Sr-åkermanite (Sr2MgSi2O7): calculated and measured properties

Volume
- expt.: 13.81 Å³/atom (293 K, diffraction)
- calculated, PBE0: 13.86 Å³/atom
- calculated, HSE06+D3: 13.46 Å³/atom
- calculated, DFT-PBE: 14.23 Å³/atom
- calculated, DFT (r2SCAN): 13.81 Å³/atom
- calculated, r2SCAN0: 13.63 Å³/atom
- calculated, hybrid DFT (HSE06): 13.87 Å³/atom
- calculated, r2SCAN+D3: 13.66 Å³/atom
- calculated, DFT (LDA): 13.23 Å³/atom
- calculated, rev-vdW-DF2: 13.93 Å³/atom
- calculated, BLYP: 14.57 Å³/atom
- calculated, DFT-PBEsol: 13.78 Å³/atom
- calculated, r2SCAN+D4: 13.7 Å³/atom
- calculated, rVV10: 14.13 Å³/atom
- calculated, MS2: 13.78 Å³/atom

Bulk modulus
- expt.: 107 GPa (high-pressure synchrotron X-ray diffraction)
- calculated, DFT (r2SCAN): 95 GPa
- calculated, r2SCAN+rVV10: 97 GPa

Static dielectric constant
- expt.: 8.3 (polycrystal, microwave measurement)
- calculated, DFT (r2SCAN): 7.8